DFT results

MnCoPtNi [Pmmm] was studied in optB88-vdW (remark: doubtful: it includes the strain energy of another functional's geometry), where its formation energy equals -0.1 eV per atom. Within AM05, Ta$_2$NbN$_3$ [P-62m] (-1.5% biaxial strain in the (0001) plane, other dimensions held) is found to have a calculated band gap of 0.0 eV. Within PBE, TiCo$_2$PdSi$_8$ [P4/mmm] is found to have a formation energy of -0.4 eV per atom. HfSnO$_4$ [Cmmm] (-0.5% biaxial strain in the (001) plane) was studied in r²SCAN, where its volume equals 12 Å³ per atom. ZnNb$_2$Se$_6$ [P4$_2$/mnm] was studied in PBE, where its volume equals 24 Å³ per atom. Within HSE06@PBE, Ga$_2$AlN$_3$ [P3m1] is found to have a calculated band gap of 4.0 eV. When Ga2AlN3 (alloy, P63mc) is measured, the band gap is 4.09 eV (film, photoluminescence peak). SnSi$_3$O$_8$ [P1] was studied in r²SCAN (remark: doubtful), where its hole mass (harmonic mean over directions) equals 3.412 m_e. Within LDA, Ba$_2$ZrTiO$_6$ [P4/mmm] (+3% biaxial strain in the (100) plane) (remark: doubtful) is found to have a hole mass (harmonic mean over directions) of 1.257 m_e.